Simulation summary

Task: estimate the HSE06 result for Li2In3SbO8 (P4_332).
Answer: computed least direct gap 3.84 eV and computed band gap with spin-orbit coupling 3.85 eV

Q: What does HSE06 give for SrYAl3O7 (Cmm2)?
A: The computed least direct gap is 6.18 eV.

Q: What does HSE06 give for BaTa2O6 (Pmma)?
A: The computed least direct gap is 4.68 eV, the density is 7.78 g/cm³ and the energy above competing phases is 30 meV/atom.
Experimentally, BaTa2O6 (hexagonal, P6/mmm) has a density of 7.65 g/cm³ (experimental density). Experimentally, BaTa2O6 (tetragonal, P4/mbm) has a band gap of 3.8 eV.

Task: estimate the HSE06 result for EuGd2BeO5 (Pnma).
Answer: computed least direct gap 1.03 eV

Task: estimate the HSE06 result for LiPrTiO4 (P4/nmm) (remark: 4f levels left out).
Answer: computed least direct gap 4.16 eV and computed band gap with spin-orbit coupling 4.06 eV

Task: estimate the HSE06 result for EuAl2Se4 (Cccm).
Answer: computed least direct gap 3.17 eV

Task: estimate the HSE06 result for α-GeSe (Pnma).
Answer: computed least direct gap 1.36 eV and computed band gap with spin-orbit coupling 1.33 eV
As measured, it has a smallest direct gap of 1.15 eV (single crystal, room-temperature absorption) and a band gap of 1.2 eV (optical).

Task: estimate the HSE06 result for Ir4Ge5 (P-4c2).
Answer: computed least direct gap 0.49 eV and computed band gap with spin-orbit coupling 0.41 eV

Task: estimate the HSE06 result for Zn2SiTe4 (I-4).
Answer: computed least direct gap 1.80 eV and computed band gap with spin-orbit coupling 1.32 eV

Task: estimate the HSE06 result for Ba3Ga2N4 (Pnna).
Answer: computed least direct gap 2.79 eV and computed band gap with spin-orbit coupling 2.67 eV

Q: What does HSE06 give for Ba6YCr(BO3)6 (R-3)?
A: The computed least direct gap is 5.39 eV, the density is 4.96 g/cm³ and the energy above competing phases is -15 meV/atom.

Q: What does HSE06 give for K3SbSe3 (P213)?
A: The computed least direct gap is 3.14 eV.

Task: estimate the HSE06 result for Tl2BeCl4 (Pnma).
Answer: computed least direct gap 5.05 eV and computed band gap with spin-orbit coupling 4.63 eV

Q: What does HSE06 give for La4RhSi5O18 (P1)?
A: The computed least direct gap is 2.64 eV.

Task: estimate the HSE06 result for KMgBi (P4/nmm).
Answer: computed least direct gap 1.05 eV
As measured, it has a band gap of 0.02 eV (single crystal, 5.2 K, scanning tunnelling spectroscopy).

Task: estimate the HSE06 result for half-Heusler NbIrGe (F-43m).
Answer: computed least direct gap 1.96 eV and computed band gap with spin-orbit coupling 1.27 eV

Q: What does HSE06 give for TaNbO5 (Pnma)?
A: The computed least direct gap is 3.94 eV and the computed band gap with spin-orbit coupling is 3.93 eV.

Q: What does r2SCANh give for LuWO4 (P2/c)?
A: The computed least direct gap is 1.43 eV, the computed band gap with spin-orbit coupling is 1.28 eV, the density is 10.01 g/cm³ and the energy above competing phases is 55 meV/atom.

Q: What does HSE06 give for TlIn2GaSe4 (I222)?
A: The computed least direct gap is 0.70 eV and the computed band gap with spin-orbit coupling is 0.59 eV.

Q: What does r2SCANh give for Cu2InBSe4 (I-4)?
A: The computed least direct gap is 1.66 eV, the computed band gap with spin-orbit coupling is 1.59 eV, the density is 5.75 g/cm³ and the energy above competing phases is 28 meV/atom.

Q: What does HSE06 give for MnSiF6 (R-3)?
A: The computed least direct gap is 6.87 eV, the density is 3.17 g/cm³ and the energy above competing phases is -36 meV/atom.

Task: estimate the HSE06 result for perovskite SrBiO3.
Answer: computed least direct gap 2.02 eV

Task: estimate the HSE06 result for AgMg2AlTe4 (I-42m).
Answer: computed least direct gap 2.68 eV and computed band gap with spin-orbit coupling 2.45 eV

Q: What does HSE06 give for Gd2HgO4 (C2/m)?
A: The computed least direct gap is 3.78 eV and the computed band gap with spin-orbit coupling is 3.70 eV.